Within DD-RSH-CAM, ordered Mg$_2$Ta$_{0.5}$Nb$_{0.5}$N$_3$ (Cm) (under 10 GPa) is found to have a theoretical VBM–CBM gap of 3.26 eV. Within r²SCAN, ordered CaS$_{0.8}$Se$_{0.2}$ (I4/mmm) is found to have a theoretical VBM–CBM gap of 2.69 eV. gray antimony (Sb) (-3% biaxial strain parallel to (10$\bar{1}$0)) was studied in HSE06, where its theoretical VBM–CBM gap equals 0.00 eV. Experiment gives unstrained Sb (amorphous) a band gap of 0.1 eV. BeZn$_4$Se$_2$Te$_3$ (Cm) was studied in PBE0, where its theoretical VBM–CBM gap equals 2.73 eV. K$_3$Lu$_3$Se$_2$S$_4$ (C2/m) was studied in HSE06, where its theoretical VBM–CBM gap equals 3.25 eV. Ta$_2$Mo (P4/nmm) was studied in GAM, where its theoretical VBM–CBM gap equals 0.00 eV. ordered Sc$_{0.4}$In$_{0.4}$Ga$_{0.2}$N (R$\bar{3}$m) was studied in HSE06, where its theoretical VBM–CBM gap equals 2.81 eV. Within SCAN, defect chalcopyrite zinc aluminum telluride is found to have a theoretical VBM–CBM gap of 2.05 eV. Within HSE12s, V$_3$In (Cmmm) is found to have a theoretical VBM–CBM gap of 0.00 eV. As measured, V3In (A15, Pm-3n) has a band gap of 0 eV (a metal, no gap). Within HSE06, Ru$_3$Pt$_2$Ni (P4/mmm) (-0.75% biaxial strain parallel to (100)) is found to have a theoretical VBM–CBM gap of 0.00 eV. Within ωB97X, monoclinic Cu2SiS3 (Cc) (+3.6% shear strain between [010] and [100]) is found to have a theoretical VBM–CBM gap of 7.48 eV. In the lab, unstrained Cu2SiS3 (Cc) shows a band gap of 2.56 eV (powder). Within HISS, chalcopyrite copper gallium diselenide is found to have a theoretical VBM–CBM gap of 1.82 eV. Measurements on it find a band gap of 1.67 eV (chalcopyrite). SrAg2S2 (I41/amd) (+2% uniaxial strain along [110], other dimensions held) was studied in HSE06, where its theoretical VBM–CBM gap equals 3.07 eV. Ca$_3$Nb$_2$O$_8$ (C2/m) was studied in vdW-DF-C09 (remark: doubtful: it relaxed to a cell whose proportions differ from the given one's by over 8%), where its theoretical VBM–CBM gap equals 3.46 eV. YTiGe (P4/nmm) was studied in HSE06, where its theoretical VBM–CBM gap equals 0.00 eV. Within GGA-PBEsol, Rb2SeCl4IBr (I4mm) (+2.25% shear strain between [100] and [001]) is found to have a theoretical VBM–CBM gap of 1.67 eV.